DFT results

| Formula | Space group | measured | Functional | Remark | Volume [Å³ per atom] |
|---|---|---|---|---|---|
| AlGa2Ni3 | P4/mmm, #123 | - | DFT-r2SCAN | - | 12 |
| H4NCl | P-43m | - | DFT-r2SCAN | - | 9 |
| Rb3BAs2 | C2/c, #15 | volume = 34.62 Å³/atom (diffraction) | DFT-HSE06 | - | 35 |
| InAu3Pd3Sb | Pm, #6 | - | DFT-HSE06 | - | 17 |
| Cd8SO4SeTe2 | Pm | - | DFT-r2SCAN | - | 22 |
| ordered Ba0.5Sr0.5Sn0.5Ge0.5 | C2, #5 | - | DFT-PBEsol | - | 33 |
| PtRb4AsP | C2/m, #12 | - | MACE-MPA-0 (machine-learned potential) | - | 40 |
| SnCoCu4SiS7 | P1, #1 | - | PET-OMat-S+D3(BJ) (machine-learned potential) | not the ground state | 18 |
| ordered Ba0.25Sr0.75TaIr | I4mm, #107 | - | PET-MAD-S 1.6 (machine-learned potential) | - | 26 |
| Lu3CuO6 | P-1 | - | DFT-PBEsol | - | 12 |
| ordered Mg0.6Hg0.4Se0.2Te0.8 | Cm, #8 | - | PET-OMAD-S (machine-learned potential) | - | 32 |
| CaOCl | C2/m, #12 | - | r2SCAN+D3(BJ)-ATM | - | 19 |
| Rh4Ni3Sn | I4/mmm | - | MACE-MPA-0 (machine-learned potential) | - | 14 |
| AcFBrI | R3m, #160 | - | r2SCAN+D3(BJ) | - | 31 |
| CuSc2Y | Cmcm, #63 | - | r2SCAN+rVV10 | - | 23 |
| WAu5ZnPd | Fmm2 | - | DFT-PBEsol | - | 16 |
| niobium(IV) oxide (NbO2) | Pnma, #62 | NbO2 (I41/a): volume = 11.68 Å³/atom (diffraction) | DFT-r2SCAN | - | 13 |
| Fe11Si | Cmmm | - | DFT-r2SCAN | doubtful | 12 |
| Se | C2221 | Se (P21/c): volume = 29.25 Å³/atom (150 K, diffraction) | r2SCAN+D3(BJ) | doubtful: it relaxed to a cell whose proportions differ from the given one's by over 8% | 29 |
| Y5SiSe5 | C2/m, #12 | - | DFT-PBEsol | - | 25 |
| Ta2AuAl | P4/mmm | - | DFT-PBEsol | - | 17 |
| ZnIn2Se4 | Cm | ZnIn2Se4 (I-4): volume = 26.60 Å³/atom (diffraction) | MACE-MPA-0+D3(BJ) (machine-learned potential) | - | 27 |
| ordered ZnS0.4Te0.6 | I-4m2, #119 | - | Stillinger-Weber (force field) | - | 25 |
| Y8C4Bi | C2/m, #12 | - | DFT-r2SCAN | - | 22 |
| Pb2SrTe3 | C2/m, #12 | - | DFT-HSE06 | - | 36 |
| ordered InP0.25As0.5Sb0.25 | I-42m, #121 | - | r2SCAN+D3(BJ) | - | 29 |
| CuPtLa2Mg4 | Amm2, #38 | - | DFT-PBEsol | - | 23 |
| Mo3Nb2Ti | Amm2, #38 | - | DFT-PBEsol | - | 16 |
| Ti3SiO8 | P3m1 | - | DFT-r2SCAN | - | 22 |
| PdPtFe2 | P4/mmm, #123 | - | DFT-PBEsol | - | 13 |
| Zr3TiVN5 | Imm2 | - | DFT-PBEsol | not the ground state | 11 |
| MgZr2ScRu2 | I4mm | - | DFT-r2SCAN | - | 19 |